PET-OMat-S+D3(BJ) (machine-learned potential) predicts that TiCl2 (Fmm2) (biaxially strained by +1% in the (010) plane) has a volume of 19 Å³ per atom. DFT-r2SCAN predicts that MgZn3Se3Te (Amm2) has a volume of 25 Å³ per atom. DFT-PBEsol predicts that Ga3B2SbN3As3 (P31m) has a volume of 15 Å³ per atom. DFT-r2SCAN predicts that Ag6SeO6 (R-3) (biaxially strained by +1% in the (11-20) plane) has a volume of 14 Å³ per atom. DFT-PBEsol gives HfRuGe (Pnma) (biaxially strained by -1% in the (100) plane) a volume of 16 Å³ per atom. DFT-r2SCAN predicts that Sr2ZrTaO6 (I4/m) has a volume of 14 Å³ per atom. MACE-MPA-0 (machine-learned potential) predicts that La4RhLi2In (R-3m) has a volume of 27 Å³ per atom. DFT-PBEsol predicts that Ir21B6Sn2 (Fm-3m) has a volume of 13 Å³ per atom. DFT-r2SCAN gives Ru2CuAl6 (C2/c) (uniaxial [010] strain of -1.5%) a volume of 16 Å³ per atom. DFT-r2SCAN predicts that Au9In3Bi2Sb (R3) has a volume of 23 Å³ per atom. DFT-PBEsol gives Mg4Sb2N (I4/mmm) a volume of 19 Å³ per atom. EAM (force field) gives CuAg3Al3 (R3m) a volume of 16 Å³ per atom. When unstrained V3Au (Pm-3m) is measured, the volume is 15.57 Å³/atom (diffraction). DFT-PBEsol predicts that A15 V3Au (uniaxial [001] strain of +1%) has a volume of 14 Å³ per atom. DFT-PBEsol gives TaMnNi2 (I4/mmm) a volume of 12 Å³ per atom. GAM predicts that CsCrSO6 (P312) (magnetic configuration: parallel) has a volume of 15 Å³ per atom. DFT-r2SCAN gives Ta9Ir (C2/m) (-2% uniaxial strain along [010]) a volume of 17 Å³ per atom. DFT-PBEsol predicts that NbHfB2 (Amm2) has a volume of 12 Å³ per atom. DFT-PBEsol predicts that Li2CaPH (Cmcm) has a volume of 15 Å³ per atom. DFT-r2SCAN predicts that FeCo3Pd4Ni6 (Pm) has a volume of 12 Å³ per atom. PET-OMat-S (machine-learned potential) predicts that Sc6ZnS2 (P-6) has a volume of 19 Å³ per atom. DFT-PBEsol predicts that Pt2FePd (Imm2) has a volume of 14 Å³ per atom. DFT (LDA) predicts that Li5RuO4 (C2/m) has a volume of 10 Å³ per atom. DFT-PBEsol gives LaTiNO2 (Pmma) a volume of 12 Å³ per atom. DFT-HSE06 gives Ir3Rh3Al2 (Pmmm) a volume of 14 Å³ per atom. DFT-r2SCAN predicts that AuAgCl6 (P312) (at 1.5 GPa) has a volume of 23 Å³ per atom. r2SCAN+SOC gives PdO2F (C222_1) (biaxially strained by +1.5% in the (010) plane) a volume of 12 Å³ per atom. DFT-r2SCAN predicts that Y3Li4Ge4 (Immm) has a volume of 19 Å³ per atom. DFT (LDA) predicts that Nb3TiN3 (Immm) has a volume of 11 Å³ per atom. PET-OMat-S (machine-learned potential) predicts that La6InGe2 (P-62m) has a volume of 31 Å³ per atom. MACE-MPA-0 (machine-learned potential) gives MgCoIrSn (F-43m) a volume of 15 Å³ per atom. r2SCAN+SOC gives CsScS2 (P6_3/mmc) (P = 0.5 GPa) a volume of 26 Å³ per atom. DFT-PBEsol gives MnRh5Cu2 (I4/mmm) a volume of 13 Å³ per atom.